First-principles data

TPSS predicts that Fe6NbGe6 [P6/mmm] has an average DOS within approximately ±0.4 eV of the Fermi level of 0.729 states/eV per atom, a spin polarization around the Fermi energy of -21.26 % and a highest spin moment of any atom of 2.119 Bohr magnetons. Measurements on it find an ordered moment of 2.05 μB (for Fe, 2 K, powder neutron diffraction).
HSE06@PBE gives NbNaS2 [P63/mmc] a computed bandgap of 1.0 eV.
MACE-MPA-0 (machine-learned potential) predicts that MoCaO3 [Cmcm] (remark: doubtful: it relaxed to a cell whose proportions differ from the given one's by over 8%) has a cell volume per atom of 12 Å^3/atom. Measurements on MoCaO3 (Pnma) find a volume of 11.84 Å³/atom (diffraction).
GGA-PBE predicts that AlGaIn2N4 [P3m1] has a cell volume per atom of 14 Å^3/atom.
GGA-PBE predicts that a 2D sheet of MoSeTe has an E_vac − E_VBM of 5.0 eV.
PET-OMAD-S (machine-learned potential) gives corundum-type Ga2O3 a cell volume per atom of 10 Å^3/atom. As measured, Ga2O3 (C2/m) has a volume of 10.44 Å³/atom (273 K, diffraction).
MACE-MPA-0 (machine-learned potential) gives TlGeN2 [P63/mmc] a cell volume per atom of 17 Å^3/atom.
PBE+U predicts that FeZnLiF6 [P-31c] has a cell length a of 5.077 Å and a cell length c of 9.081 Å.
HSE06@PBE gives ZrCl4 [P2/c] (+2.4% uniaxial strain along [100], other dimensions held) a computed smallest direct gap of 5.228 eV.
r²SCAN gives NiAs-type BiNi [P63/mmc] (ε_[0001] = +2%, uniaxial) a lowest zone-centre optic mode frequency (negative when imaginary) of 92.51 cm⁻¹.
HSE06@PBE predicts that HgRbF3 [Pm-3m] (+1% biaxial strain parallel to (001)) has a computed smallest direct gap of 4.861 eV.
vdW-DF predicts that AlB3N4 [P-6m2] (remark: doubtful: it includes the strain energy of another functional's geometry) has a ΔE_f of -0.8 eV/atom.